At the r2SCAN level, the Co-Sn compound Co4Sn (I4/m) shows a volumetric mass density of 9.22 g cm⁻³, an energy above the convex hull of competing phases of 163 meV atom⁻¹, an E_coh per atom of 4.27 eV atom⁻¹ and a N(EF) of 0.57 per eV per atom.
At the r2SCAN level, Sr7Tc9O27 (strontium technetium oxide) (P-31m) shows a shear modulus of elasticity of 92 GPa and an elastic modulus (E) of 238 GPa.
At the r2SCAN level, the Mn-Ir-Cu compound Mn3IrCu4 (R-3m) shows an average volume per atom of 12.9 A^3/atom.
According to r2SCAN+DMFT at 600 K with a fixed double counting, paramagnetic, NiPd2Zn (I4/mmm) has an energy gap from paramagnetic DMFT of 0.0 eV, a max. local √⟨m_z²⟩ (DMFT) of 0.99 Bohr magnetons and a largest long-lived local moment along one axis in paramagnetic DMFT of 0.53 Bohr magnetons.
According to r2SCAN, Si3B22C4 (Cm) has a total magnetic moment per atom of 0.00 Bohr magnetons per atom.
According to r2SCAN, a (0001) slab of LiBC (P63/mmc) has a vacuum work function of 1.52 eV.
At the r2SCAN level, Ag2HfIrO5 (silver hafnium iridium oxide) (C2/m) shows a formation energy from the elements of -1.57 eV atom⁻¹.
At the r2SCAN level, Zr2VBi (I4/mcm) shows an average volume per atom of 21.8 A^3/atom.
At the r2SCAN+rVV10 level, Pt5Ge2As3 (Pnma) (without spin polarization) shows a volumetric mass density of 12.85 g cm⁻³, an E_coh per atom of 5.12 eV atom⁻¹ and a N(EF) of 0.363 per eV per atom.
According to r2SCAN, LiTlCd2FeS4 (P3m1) has a formation energy from the elements of -0.73 eV atom⁻¹.
According to r2SCAN, BaMoAgP3 (barium molybdenum silver phosphide) (P-1) has a calculated VBM–CBM gap of 0.00 eV.
According to r2SCAN+U, Co3(BO3)2 (Pnnm) has a formation energy from the elements of -1.93 eV atom⁻¹.
At the r2SCAN+U level, La2NiInO6 (lanthanum nickel indium oxide) (P-1) (remark: the magnetic order is undecided) shows a largest atom-resolved magnetic moment of 1.16 Bohr magnetons, a saturation magnetization of 0.09 T and a magnetic energy difference ΔE = E_other − EFM (lowest-energy other order) of 0.0 meV per magnetic atom.
At the r2SCAN level, LaMg2GaO5 (lanthanum magnesium gallium oxide) (P-1) shows a formation energy from the elements of -2.91 eV atom⁻¹.
According to r2SCAN+rVV10, Na2MgF4 (sodium magnesium fluoride) (I4/mmm) has a total magnetic moment per atom of 0.00 Bohr magnetons per atom.
According to r2SCAN, Ba3LaWAs5 (barium lanthanum tungsten arsenide) (P-1) has a volumetric mass density of 5.60 g cm⁻³ and an E_coh per atom of 4.37 eV atom⁻¹.
At the optB86b-vdW level, Bi2TiO5 (P4mm) shows a total magnetic moment per atom of 0.00 Bohr magnetons per atom.
At the r2SCAN level, NiAl2ZrN4 (nickel aluminum zirconium nitride) (Pmm2) (remark: the magnetic order is undecided) shows a largest atom-resolved magnetic moment of 1.23 Bohr magnetons, a saturation magnetization of 0.00 T, an absolute value of the spin polarization at EF of 0.00 % and a magnetic energy difference ΔE = E_other − EFM (lowest-energy other order) of -4 meV per magnetic atom.
At the PET-MAD, harmonic, on a structure that the potential relaxed and DFT didn't level, ZnGa2TiO6 (zinc gallium titanium oxide) (Cm) shows a lowest Γ-point optical phonon frequency from a machine-learned potential (negative if imaginary) of -150 1/cm, a highest zone-centre mode wavenumber from an ML force field neglecting LO/TO splitting of 779 1/cm, a minimum phonon frequency over cell-doubling q-points with a machine-learned interatomic potential (negative values denote imaginary frequencies) of -150 1/cm, a most negative phonon frequency (MLIP, 0 if no imaginary modes) of -150 1/cm and a highest phonon frequency from a machine-learned interatomic potential of 795 1/cm.
According to r2SCAN, PbOs2O6 (lead osmium oxide) (P-31m) has a shear modulus of elasticity of 43 GPa and an elastic modulus (E) of 113 GPa.
At the r2SCAN level, the Cs-Zn-Bi compound CsZnBi (Cmcm) shows a formation energy from the elements of -0.28 eV atom⁻¹.
According to r2SCAN+rVV10, NiSc2Se5 (nickel scandium selenide) (Cm) has a volumetric mass density of 5.26 g cm⁻³, an energy above the convex hull of competing phases of 63 meV atom⁻¹, an E_coh per atom of 4.66 eV atom⁻¹ and a N(EF) of 0.18 per eV per atom.
According to r2SCAN+rVV10, MgCr2ZrTe5 (Cm) has a volumetric mass density of 6.10 g cm⁻³, an energy above the convex hull of competing phases of 49 meV atom⁻¹, an E_coh per atom of 3.80 eV atom⁻¹ and a N(EF) of 0.29 per eV per atom.
At the r2SCAN level, Sr3La2As4 (strontium lanthanum arsenide) (C2/m) shows a formation energy from the elements of -1.47 eV atom⁻¹.
According to r2SCAN+U, BaMnTaO5 (C2/m) has a volumetric mass density of 7.06 g cm⁻³ and an energy above the convex hull of competing phases of 53 meV atom⁻¹.
At the r2SCAN+rVV10 level, antiperovskite Sr3SnO shows a calculated VBM–CBM gap of 0.00 eV.
At the r2SCAN level, Ti4Fe2AlC5 (titanium iron aluminum carbide) (P63/mmc) shows an average volume per atom of 10.4 A^3/atom.
According to r2SCAN+rVV10, LaPO4 (Pnma) (without spin polarization) has an average volume per atom of 13.7 A^3/atom. As measured, LaPO4 (P21/c) has a volume of 12.74 Å³/atom (diffraction).
At the r2SCAN+rVV10 level, CoPtGa2Te6 (cobalt platinum gallium telluride) (Pm) shows a volumetric mass density of 7.34 g cm⁻³, an energy above the convex hull of competing phases of 35 meV atom⁻¹, an E_coh per atom of 3.54 eV atom⁻¹ and a N(EF) of 0.20 per eV per atom.
At the r2SCAN level, Ba2CuCoN2 (barium copper cobalt nitride) (Cmcm) shows a largest atom-resolved magnetic moment of 1.43 Bohr magnetons, a saturation magnetization of 0.00 T, an absolute value of the spin polarization at EF of 0.00 % and a magnetic energy difference ΔE = E_other − EFM (lowest-energy other order) of -228 meV per magnetic atom.
At the r2SCAN level, the Cr-Au-Bi compound CrAu7Bi (Cm) shows an average volume per atom of 18.9 A^3/atom.
At the r2SCAN+rVV10 level, a (0 0 1) slab of KTlBr4 (potassium thallium bromide) (Pnma) shows an E_surf of 0.13 J/m².